{"compound": "Sc4MgRh", "space_group": "F-43m, cubic", "method": "r2SCAN meta-GGA", "G [GPa]": 23, "Young's modulus of elasticity [GPa]": 62}
{"compound": "α-LiMgP", "method": "r2SCAN meta-GGA", "magnetization M [μB per atom]": 0.00}
{"compound": "Pb16Ti15TaO48", "space_group": "I4mm", "method": "r2SCAN meta-GGA", "cell volume per atom [Å³/atom]": 13.1}
{"compound": "Ba3Au4Ga4", "space_group": "Immm, orthorhombic", "method": "r2SCAN meta-GGA", "heat of formation [eV per atom]": -0.66}
{"compound": "MgCu4In", "space_group": "F-43m, cubic", "system": "(331) face", "method": "r2SCAN meta-GGA", "γ_surf [J/m²]": 1.43}
{"compound": "Ba16Sn7CS32", "space_group": "P1, triclinic", "method": "r2SCAN+rVV10, without spin-orbit coupling, over all directions", "conduction-band effective mass [m₀]": 0.58}
{"compound": "Tc3Sb4", "space_group": "C2/m", "method": "r2SCAN meta-GGA", "elongation of the Wulff shape": 1.13, "flatness of the equilibrium crystal shape": 1.01, "percentage area of the main crystallographic form in the equilibrium habit [%]": 14, "surface energy weighted by Wulff facet area fractions [J/m²]": 1.187, "formation energy of a 5 nm nanoparticle [eV per atom]": 0.160, "ECS sphericity": 0.95}
{"compound": "rhodarsenide (Rh2As)", "system": "(001) face", "method": "GGA-PBEsol", "WF [eV]": 4.81}
{"compound": "BiBO3", "space_group": "P2_1/c, monoclinic", "method": "r2SCAN meta-GGA", "cell volume per atom [Å³/atom]": 13.1, "lab value": "volume 13.07 Å³/atom (diffraction)"}
{"compound": "ordered CuIn0.5Ga0.5Te2", "space_group": "I-4, tetragonal", "method": "HSE06 hybrid DFT", "computed smallest direct gap [eV]": 1.22, "lab value": "CuIn0.5Ga0.5Te2 (alloy, I-42d): band gap 1.27 eV (film, optical absorption)"}
{"compound": "Pd5Cu2Sb", "space_group": "I4/mmm", "method": "r2SCAN meta-GGA", "cell volume per atom [Å³/atom]": 14.7}
{"compound": "ScCo3P2", "space_group": "C2/m", "method": "r2SCAN meta-GGA", "bulk modulus K [GPa]": 207}